Simulation summary

When a neutral tin vacancy defect (Vac<sub>Sn</sub>) in a sheet of ZrTi<sub>2</sub>Sn<sub>2</sub>Se<sub>10</sub> (supercell size: 30 atoms) is calculated with HSE06 (remark: doubtful: a missing or small moment may come from starting with too little spin, or none), the theoretical maximum bandgap in the neighbourhood of the Fermi energy is 0.727 eV and the theoretical HOMO-LUMO energy gap ΔE<sub>HL</sub> is 0.000 eV.
When ordered Cd<sub>0.25</sub>Zn<sub>0.75</sub>S<sub>0.75</sub>Se<sub>0.25</sub> in Pma2 is calculated with HSE06, the theoretical maximum bandgap in the neighbourhood of the Fermi energy is 2.643 eV and the theoretical HOMO-LUMO energy gap ΔE<sub>HL</sub> is 2.643 eV.
When an ultrathin sheet of NbSe<sub>2</sub>IBr in P-1 (1L) is calculated with r²SCAN+D3(BJ), the theoretical bandgap is 1.35 eV.
When a neutral selenium interstitial (Se<sub>i</sub>) in Mn<sub>4</sub>CrSe<sub>8</sub> in R-3m (supercell size: 26 atoms) is calculated with HSE06, the net magnetic moment of the simulation cell (spin only) is 37.67 Bohr magnetons and the largest atomic spin magnetic moment is 4.359 Bohr magnetons.
When Ti<sub>4</sub>Nb<sub>4</sub>Zn in I4/mmm is calculated with r²SCAN+rVV10, the volume is 16.8 A^3/atom.
When a Pd<sub>8</sub>As<sub>2</sub>P(100) slab in C2/m (6.7 Å thick film) is calculated with HSE06, the workfunction is 4.80 eV.
When hafnium at the zirconium position (Hf<sub>Zr</sub>) in Zr<sub>4</sub>RhCo in I422 (substituted fraction x = 1/16) is calculated with HSE06, the substitution energy is -0.03 eV.
When a neutral Al vacancy (site 5 of 6) in Al6BP7 in R3m (56-atom cell, from the pure elements) is calculated with LDA (remark: doubtful: it includes the strain energy of another functional's geometry), the defect formation enthalpy ΔH<sub>f</sub> is 4.90 eV.
When a neutral phosphorus vacancy defect (Vac<sub>P</sub>) (4-fold site) in RbZn<sub>4</sub>P<sub>3</sub> in R-3m (supercell size: 32 atoms) is calculated with HSE06, the theoretical maximum bandgap in the neighbourhood of the Fermi energy is 0.245 eV and the theoretical HOMO-LUMO energy gap ΔE<sub>HL</sub> is 0.000 eV.
We ran r²SCAN+rVV10 on arsenic at the oxygen position (As<sub>O</sub>) (2-fold site) in palmierite-type Sr<sub>3</sub>V<sub>2</sub>O<sub>8</sub> (substituted fraction x = 1/16) (remark: doubtful: the cell's symmetry or starting geometry may have kept it from a lower structure) and found that its theoretical maximum bandgap in the neighbourhood of the Fermi energy is 1.599 eV and its theoretical HOMO-LUMO energy gap ΔE<sub>HL</sub> is 0.000 eV. Measurements on undoped Sr3V2O8 (R-3m) find an optical gap of 3.75 eV (powder, diffuse reflectance edge).
When ScNi<sub>4</sub>Cd in F-43m is calculated with SOGGA, the mean density of states in a window of roughly ±0.4 eV centred on E<sub>F</sub> is 0.822 states/eV per atom.
We ran SevenNet-l3i5 (machine-learned potential) on lithium at the manganese position (Li<sub>Mn</sub>) in MnFePt<sub>3</sub>Ni<sub>3</sub> in P-4m2 (substituted fraction x = 1/4) and found that its substitution energy is -0.70 eV.
When CaNi<sub>2</sub>F<sub>6</sub> in C2/m is calculated with r2SCAN, the length of lattice vector a is 5.176 angstrom, the b lattice parameter is 8.969 angstrom, the unit-cell edge length c is 4.909 angstrom, the mass density is 3.956 g/cm³, the average nearest-neighbor distance ⟨d<sub>NN</sub>⟩ is 2.033 angstrom and the average distance d<sub>avg</sub> from Ca to the 6 nearest atoms is 2.280 angstrom.
When nickel at the iridium position (Ni<sub>Ir</sub>) in Mg<sub>4</sub>IrPtSn<sub>2</sub> in P-6m2 (substituted fraction x = 1/4) is calculated with PBEsol, the mean density of states in a window of roughly ±0.4 eV centred on E<sub>F</sub> is 0.228 states/eV per atom.
We ran HSE06 on BaV<sub>2</sub>CoO<sub>8</sub> in P-3 (remark: doubtful: the run may have ended in a false, metastable or unconverged electronic or spin state) and found that its theoretical bandgap is 2.28 eV.
We ran HSE06 on a V<sub>3</sub>W(110) slab in Fm-3m (4.3 Å thick film) and found that its workfunction is 4.75 eV.